Computed values

r2SCAN+rVV10 gives a Mn dopant on a Fe site in LiFeSi2O6 pyroxene in C2/c, monoclinic (1 in 4) (remark: not the ground state) a ΔE_sub of -0.96 eV.

BEEF-vdW predicts that monoclinic Co5Ni4CuAg2 in Cm, monoclinic (remark: doubtful: it includes the strain energy of another functional's geometry) has an E_mix (ref. Co5Ni4Cu3 and Co5Ni4Ag3, both Cm) of 33.68 meV per atom.

HSE06 gives an orthorhombic cadmium metastannate(100) slab in Pnma, orthorhombic (11.2 Å film) a calculated electronic band gap of 2.46 eV. In the lab, bulk CdSnO3 (Pnma) shows a band gap of 3.0 eV (powder).

optB88-vdW predicts that the (11-20) surface of Ti3TaAl2C2 in P3m1 (4.6 Å film) (remark: doubtful: it includes the strain energy of another functional's geometry) has a γ_surf of 2.67 J/m².